Within SevenNet-l3i5 (machine-learned potential), monoclinic lutetium niobium sulfide (LuNbS4) (#15) (remark: without LO-TO splitting) is found to have an ω_max(Γ) of 412 cm-1.
monoclinic RuAsSe (#14) was studied in PET-MAD-S 1.6 (machine-learned potential) (remark: without LO-TO splitting), where its ω_max(Γ) equals 287 cm-1.
rhombohedral magnesium cadmium zinc oxide (MgCd2Zn2O5) (#160) was studied in r²SCAN (remark: without LO-TO splitting), where its ω_max(Γ) equals 629 cm-1.
Within SevenNet-l3i5 (machine-learned potential), orthorhombic Pb3S2Se (#63) (remark: doubtful: it relaxed to a cell whose proportions differ from the given one's by over 8%; without LO-TO splitting) is found to have an ω_max(Γ) of 206 cm-1.
Within r²SCAN, BeTe (P42/mnm) (+2% uniaxial strain along [110]) (remark: without LO-TO splitting) is found to have an ω_max(Γ) of 500 cm-1. As measured, BeTe (F-43m) has a highest zone-centre phonon of 461 cm⁻¹ (film, Raman scattering).
cubic palladium germanide (Pd3Ge) (#221) (on the lattice of Pd3Sn) was studied in r²SCAN (remark: without LO-TO splitting), where its ω_max(Γ) equals 180 cm-1.
Pt2AgAu5 (I4/mmm) was studied in PBEsol (remark: without LO-TO splitting), where its ω_max(Γ) equals 179 cm-1.
orthorhombic indium aluminum antimonide (InAlSb2) (#59) was studied in HSE06 (remark: doubtful: it relaxed to a cell whose proportions differ from the given one's by over 8%; without LO-TO splitting), where its ω_max(Γ) equals 229 cm-1.
trigonal HfZr2SiC4 (#156) (+1.5% biaxial strain in the (11-20) plane, other dimensions held) was studied in r²SCAN (remark: without LO-TO splitting), where its ω_max(Γ) equals 737 cm-1.
trigonal indium aluminum phosphide (InAl3P4) (#156) (+4.5% shear strain between [0001] and [1-100]) was studied in r²SCAN (remark: without LO-TO splitting), where its ω_max(Γ) equals 461 cm-1.
Within PBEsol, orthorhombic intermetallic Ag3Cu (#25) (remark: without LO-TO splitting) is found to have an ω_max(Γ) of 199 cm-1.
trigonal TaMn3Ge2C2 (#156) was studied in r²SCAN (remark: without LO-TO splitting), where its ω_max(Γ) equals 613 cm-1.
trigonal strontium tin telluride (SrSn2Te3) (#164) was studied in r²SCAN (remark: without LO-TO splitting), where its ω_max(Γ) equals 142 cm-1.
Within LDA, Ca2AuAg (P4/mmm) (remark: without LO-TO splitting) is found to have an ω_max(Γ) of 209 cm-1.
Within PBEsol, orthorhombic scandium aluminum nitride (ScAl3N4) (#38) (+1% biaxial strain in the (010) plane) (remark: without LO-TO splitting) is found to have an ω_max(Γ) of 710 cm-1.
Within PBEsol, monoclinic Mg2BN2Cl (#15) (remark: without LO-TO splitting) is found to have an ω_max(Γ) of 1737 cm-1.
rhombohedral intermetallic Mo3Co3Al2 (#155) was studied in PBEsol (remark: without LO-TO splitting), where its ω_max(Γ) equals 337 cm-1.
rhombohedral B4PAsSb2 (#160) was studied in r²SCAN (remark: without LO-TO splitting), where its ω_max(Γ) equals 759 cm-1.
Within PBEsol, tetragonal intermetallic Ti4Nb7Mo (#139) (remark: without LO-TO splitting) is found to have an ω_max(Γ) of 227 cm-1.
Within LDA, tetragonal Ba2GeO4 (#139) (remark: without LO-TO splitting) is found to have an ω_max(Γ) of 533 cm-1.
black P (-2.25% uniaxial strain along [100]) was studied in LDA (remark: without LO-TO splitting), where its ω_max(Γ) equals 472 cm-1. In the lab, unstrained P (orthorhombic A17 black phosphorus, Cmce) shows a highest zone-centre phonon of 467 cm⁻¹ (Raman).
Within r²SCAN, tetragonal intermetallic Cr2Pd (#129) (at 2 GPa) (remark: without LO-TO splitting) is found to have an ω_max(Γ) of 377 cm-1.
Within HSE06, CdSiP2 (Pna21) (remark: without LO-TO splitting) is found to have an ω_max(Γ) of 502 cm-1.
cubic intermetallic CaLaCoGa (#216) was studied in r²SCAN (remark: not the ground state; without LO-TO splitting), where its ω_max(Γ) equals 183 cm-1.
hexagonal BaSnTeO6 (#188) was studied in r²SCAN (remark: without LO-TO splitting), where its ω_max(Γ) equals 691 cm-1.
tetragonal intermetallic Ti3RePd2 (#123) was studied in HISS (remark: without LO-TO splitting), where its ω_max(Γ) equals 338 cm-1.
LiS2 (P21/c) was studied in PET-MAD-S 1.6 (machine-learned potential) (remark: without LO-TO splitting), where its ω_max(Γ) equals 590 cm-1.
Within PET-MAD-S 1.6 (machine-learned potential), In4GaAsSb4 (R3m) (remark: without LO-TO splitting) is found to have an ω_max(Γ) of 211 cm-1.
tetragonal intermetallic Ti2TaBi (#123) was studied in HSE12s (remark: without LO-TO splitting), where its ω_max(Γ) equals 249 cm-1.
tetragonal AgCuCdSiTe4 (#82) (-1% biaxial strain in the (110) plane) was studied in r²SCAN (remark: without LO-TO splitting), where its ω_max(Γ) equals 348 cm-1.
Within PBEsol, wurtzite HgTe (remark: without LO-TO splitting) is found to have an ω_max(Γ) of 136 cm-1. In experiments on HgTe (zinc blende, F-43m), the highest zone-centre phonon is 116 cm⁻¹ (film, 1.5 K, resonant Raman scattering).
Within PET-OMAD-S (machine-learned potential), orthorhombic titanium vanadium palladium germanide (Ti2VPd3Ge3) (#38) (remark: not the ground state; without LO-TO splitting) is found to have an ω_max(Γ) of 270 cm-1.